Simulation summary

Task: estimate the DFT-r2SCAN result for Al2InPAs2 (space group I-4m2) (pressure: 2 GPa).
Answer: length of lattice vector a 4.028 Å, lattice constant c 17.11 Å, crystallographic density Dx 4.183 g/cc, mean nearest-neighbour (NN) spacing 2.439 Å, shortest center-to-vertex distance in the As coordination polyhedron 2.432 Å and d_max from As to its first coordination shell 2.583 Å

Q: What does DFT-r2SCAN give for TlAuCs2I6 (space group P4/mmm) (pressure: 8 GPa)?
A: The length of lattice vector a is 5.600 Å, the lattice constant c is 11.11 Å, the crystallographic density Dx is 6.809 g/cc, the mean nearest-neighbour (NN) spacing is 2.985 Å, the shortest center-to-vertex distance in the Au coordination polyhedron is 2.693 Å and the d_max from Au to its first coordination shell is 2.693 Å.

Q: What does DFT-r2SCAN give for GeSnSTe (space group P4/mmm) (pressure: 4 GPa)?
A: The length of lattice vector a is 4.152 Å, the lattice constant c is 5.716 Å, the crystallographic density Dx is 5.913 g/cc, the mean nearest-neighbour (NN) spacing is 2.858 Å, the shortest center-to-vertex distance in the Sn coordination polyhedron is 2.858 Å and the d_max from Sn to its first coordination shell is 2.936 Å.

Q: What does DFT-PBE give for tetragonal BaTiO3 (space group P4mm)?
A: The length of lattice vector a is 3.985 Å, the lattice constant c is 4.203 Å, the crystallographic density Dx is 5.801 g/cc, the mean nearest-neighbour (NN) spacing is 2.086 Å, the shortest center-to-vertex distance in the Ba coordination polyhedron is 2.802 Å and the d_max from Ba to its first coordination shell is 2.992 Å.
When BaTiO3 (P4mm) is measured, a = 3.98, c = 4.01 Å (tetragonal perovskite, 298 K) and the density is 6.02 g/cm³ (tetragonal, calculated from crystal structure).

Q: What does DFT (LDA) give for Ga2SbAs (space group P-4m2)?
A: The length of lattice vector a is 4.136 Å, the lattice constant c is 17.46 Å, the crystallographic density Dx is 5.606 g/cc, the mean nearest-neighbour (NN) spacing is 2.520 Å, the shortest center-to-vertex distance in the As coordination polyhedron is 2.472 Å and the d_max from As to its first coordination shell is 2.475 Å.

Task: estimate the DFT-PBE result for monoclinic dirubidium molybdate (uniaxial [100] strain of +2%).
Answer: length of lattice vector a 13.26 Å, b lattice parameter 6.346 Å, lattice constant c 7.998 Å, crystallographic density Dx 3.647 g/cc, mean nearest-neighbour (NN) spacing 2.097 Å and shortest center-to-vertex distance in the O coordination polyhedron 1.783 Å
As measured, unstrained Rb2MoO4 (C2/m) has a density of 3.85 g/cm³.

Q: What does DFT-r2SCAN give for Sr2TiFeO6 (space group Fm-3m)?
A: The length of lattice vector a is 7.687 Å, the crystallographic density Dx is 5.483 g/cc, the mean nearest-neighbour (NN) spacing is 2.062 Å, the shortest center-to-vertex distance in the O coordination polyhedron is 1.890 Å and the d_max from O to its first coordination shell is 1.953 Å.

Task: estimate the PBE+U result for MnSm2SbO7 (space group Imma).
Answer: length of lattice vector a 7.235 Å, b lattice parameter 7.562 Å and lattice constant c 10.50 Å

Q: What does DFT-PBE give for Nb2TaC3 (space group P-3m1) (uniaxial [0001] strain of +1.2%)?
A: The length of lattice vector a is 3.158 Å, the lattice constant c is 7.861 Å, the crystallographic density Dx is 9.849 g/cc, the mean nearest-neighbour (NN) spacing is 2.239 Å, the shortest center-to-vertex distance in the C coordination polyhedron is 2.236 Å and the d_max from C to its first coordination shell is 2.259 Å.

Q: What does DFT-PBEsol give for FeNi3 (space group I4/mmm)?
A: The length of lattice vector a is 3.485 Å, the lattice constant c is 6.976 Å, the crystallographic density Dx is 9.093 g/cc and the mean nearest-neighbour (NN) spacing is 2.464 Å.

Q: What does DFT-PBE give for AuPSn2O6 (space group Pmm2) (remark: doubtful)?
A: The length of lattice vector a is 4.064 Å, the b lattice parameter is 8.855 Å and the lattice constant c is 3.897 Å.

Q: What does PBE+D3(BJ) give for WMoSe3Te (space group P3m1)?
A: The length of lattice vector a is 3.333 Å, the lattice constant c is 26.00 Å, the crystallographic density Dx is 8.556 g/cc and the mean nearest-neighbour (NN) spacing is 2.567 Å.

Q: What does DFT-PBEsol give for zinc(II) sulfate (space group Pnma) (uniaxial [010] strain of -0.8%) (remark: doubtful: the cell may not be fully relaxed)?
A: The length of lattice vector a is 8.636 Å, the lattice constant c is 4.781 Å, the crystallographic density Dx is 3.921 g/cc and the ⟨ε⊥⟩ is 0.216 %.
As measured, ZnSO4 (Pnma) has a = 8.604, b = 6.746, c = 4.774 Å (diffraction, on the paper's own axes). As measured, unstrained ZnSO4 (orthorhombic, Pnma) has a density of 3.8 g/cm³ (298 K).

Q: What does DFT-PBE give for GaInAl2O6 (space group R3) (-2% isotropic strain within the (0001) plane)?
A: The length of lattice vector a is 4.968 Å, the lattice constant c is 13.67 Å, the crystallographic density Dx is 5.704 g/cc, the mean nearest-neighbour (NN) spacing is 1.905 Å, the shortest center-to-vertex distance in the Al coordination polyhedron is 1.867 Å and the d_max from Al to its first coordination shell is 1.997 Å.

Q: What does PBE+U give for Ni3V4KO12 (space group R-3)?
A: The length of lattice vector a is 10.45 Å and the lattice constant c is 6.523 Å.

Q: What does DFT-PBE give for Cu2NiRu (space group Cm)?
A: The length of lattice vector a is 9.435 Å, the b lattice parameter is 2.536 Å, the lattice constant c is 4.582 Å, the crystallographic density Dx is 9.693 g/cc, the mean nearest-neighbour (NN) spacing is 2.530 Å and the β (conventional cell) is 116.3 degrees.